Simulation summary

With hybrid DFT (HSE06), we obtain for InAlO3 (100) (No. 62) (7.9 Å film) a computed smallest direct gap of 3.248 eV.
Calculations on Fe4CoNi11 (P4/mmm) with SOGGA yield a density of electronic states g(E) within roughly 0.4 eV on either side of the Fermi level of 0.845 states/eV per atom, a spin polarisation in the vicinity of the Fermi level of -56.41 % and a largest on-site spin moment of 2.839 μB.
Calculations on a neutral Cu-site vacancy (V(Cu)) (site 4 of 5) in PtCu5 (No. 8) (36-atom cell) with hybrid DFT (HSE06) yield a density of electronic states g(E) within roughly 0.4 eV on either side of the Fermi level of 0.272 states/eV per atom.
With DFT (PBEsol), we obtain for SrAu2Cu (R-3m) a second-order elastic constant C13 of 37.14 GPa, a second-order elastic constant C33 of 84.12 GPa, a second-order elastic constant C44 of 22.26 GPa, a Poisson's ratio ν_H in the Hill approximation of 0.309, an isotropic aggregate V_P of 3.165 km/s and an aggregate shear-wave velocity V_S of 1.665 km/s.
With DFT-LDA, we obtain for a Sb substitutional on Zn (Sb(Zn)) (next to 4 S) in Zn3S2Se (No. 157) (16.7% Sb) (remark: doubtful: the cells may be in different spin or electronic states, so their differences needn't come from the stated change) a total magnetic moment per cell of 0.000 μB and a largest on-site spin moment of 0.000 μB.
Calculations on the (010) surface of Pd4Ni2Ge2Si (Amm2) (16.3 Å film) with DFT (r2SCAN) yield a surface energy of 1.7 J/m2.
Calculations on a free-standing 2D crystal of ruthenium monosulfide (No. 129) (1 layer) with vdW-DF2 yield a formation energy from the elements of -0.3 eV atom⁻¹.
With DFT (r2SCAN), we obtain for Zr2Cu (110) (No. 139) (4.5 Å film) an average nearest-neighbour interatomic distance of 2.619 angstrom, a vertical distance between the film's topmost and bottommost nuclei of 2.098 angstrom and a shortest interatomic distance of 2.619 angstrom.
With DFT (PBEsol), we obtain for a Fe substitutional on Ni (Fe(Ni)) in Sc3NiZn2 (No. 12) (1 in 4) a substitution energy of 0.7 eV.
In the lab, BaAl2Te4 (P4/nbm) shows a volume of 34.77 Å³/atom (diffraction). Calculations on BaAl2Te4 (P4/nbm) with DFT (PBEsol) yield a cell volume per atom of 34 Å³/atom.
Calculations on a P substitutional on C (P(C)) (site 4 of 5) in Ti3VWC5 (No. 160) (1 in 20) with r²SCAN+SOC (remark: doubtful: it includes the strain energy of another functional's geometry) yield a substitution energy of 0.9 eV.
With PBEsol+DMFT, we obtain for TiVO4 (No. 119) a largest screened d-shell local moment in the paramagnetic phase of 0.915 μB and a max. instantaneous d moment of 1.545 μB.